Calculated properties

Formula & Symmetry & Method & Result & measured \\
\hline
LuNi₂Be₃ & P6/mmm & r²SCAN & magnetic moment 0.00 μB per atom & - \\
Na₂LiBi & P6₃/mmc & r²SCAN+rVV10 & formation enthalpy -0.55 eV per atom & - \\
CsCrZrF₇ & Amm2 & r²SCAN+U & volume 16.2 Å³ per atom & - \\
Li₃Co₅O₈ & R-3m & r²SCAN+U & maximum local magnetic moment 2.55 μB; magnetization 0.00 T; min(E_non-FM) − E_FM -103.4 meV per magnetic atom & - \\
RbAcS₂ & P6₃/mmc & HSE06 & formation enthalpy -2.07 eV per atom & - \\
CoTeO4 & Pnc2 & r²SCAN+rVV10 & computed band gap E_g 0.35 eV & CoTeO4 (dirutile-type monoclinic, P21/c): band gap 2.42 eV (optical absorption spectroscopy) \\
Ba₂SrSi₃O₉ & P6₃/m & r²SCAN & magnetic moment 0.00 μB per atom & - \\
TlNiCl₃ & Pm-3m & HSE06 & computed minimum direct energy gap 3.08 eV & - \\